crystal	space group	system	functional	atomic volume [Å³ per atom]	lab value
Al₂InSc₂N₅	No. 12	-	GGA-PBE	10.6	-
GaInO₃	No. 8	+3% biaxial strain in the (100) plane	GGA-PBE	12.7	unstrained GaInO3 (P63/mmc): volume = 11.42 Å³/atom (diffraction)
W₃Al	No. 225	-	RPBE	15.8	-
pyrochlore silver tantalate	-	-	r²SCAN	14.1	AgTaO3 (R3c): volume = 12.10 Å³/atom (diffraction)
Al5InN6	P31m	+1.5% biaxial strain in the (0001) plane	PBEsol+D3(BJ)	11.2	-
fcc indium metal	-	-	DFT-LDA	24.8	In (I4/mmm): volume = 25.49 Å³/atom (diffraction)
Sc₄YN₅	No. 87	-2% biaxial strain in the (110) plane	r²SCAN	11.7	-
Sn₅Ge₁₁	No. 25	-	GFN1-xTB (tight binding)	26.6	-
WSn3Te8	P-6m2	-	optB88-vdW	32.0	-
Zn₃SSe₂	No. 164	-	MACE-MPA-0 (machine-learned potential)	18.4	-
GeBiSb₃Te₇	No. 156	-	DFT-LDA	30.7	-
Pb₂GeSi	No. 12	-	GGA-PBE	31.8	-
GeSi₇	No. 12	+1.5% biaxial strain in the (010) plane	Tersoff (force field)	20.8	-
Hg₅Se₂Te₃	No. 160	+2% biaxial strain in the (001) plane	GGA-PBE	35.2	-
bct Sn	I4/mmm	-	GGA-PBEsol	26.2	volume = 29.51 Å³/atom (diffraction)
Zr₂SrBaO₆	No. 123	-1.6% biaxial strain in the (110) plane	GGA-PBE	14.6	-
MnBi2Se4	R-3m	-	rev-vdW-DF2	26.3	-
bismuth(III) arsenate	No. 82	-	TPSS	25.2	BiAsO4 (P21/c): volume = 13.35 Å³/atom (diffraction)
SnBaCO	No. 156	-	SevenNet-0 (machine-learned potential)	20.3	-
ZrHfSiGe	No. 6	+1% biaxial strain in the (001) plane	PET-MAD-S 1.6 (machine-learned potential)	18.1	-
WTaS₃Se	No. 156	-	rev-vdW-DF2	19.3	-
TaInAg₂O₅	No. 99	at 5 GPa	PET-OMAD-S (machine-learned potential)	13.6	-
platinum	-	-	GGA-PBEsol	15.0	volume = 15.09 Å³/atom (diffraction)
germanium oxide	No. 119	+2% biaxial strain in the (100) plane	GGA-PBE	18.2	unstrained GeO2 (P42/mnm): volume = 9.26 Å³/atom (diffraction)
MoW₂NbSi₈	No. 65	-	GGA-PBEsol	13.6	-
MoHfN₂	No. 156	-	MACE-MPA-0 (machine-learned potential)	11.2	-
Al₄TeSeS₂	No. 156	-	PBE+D3(BJ)	24.2	-
Zn3As2	P42/nmc	-	GGA-PBEsol	20.0	volume = 20.33 Å³/atom (diffraction)
CuRuNb₂	No. 123	-3% uniaxial strain along [001]	GGA-PBEsol	15.1	-
ZrPbO₂Se	No. 123	at 10 GPa	GGA-PBEsol	17.1	-
hafnium disulphide	No. 29	-	DFT-LDA	18.6	-
PtTe	R-3m	+1% biaxial strain in the (0001) plane	vdW-DF-cx	23.2	unstrained PtTe (R-3m): volume = 22.65 Å³/atom (diffraction)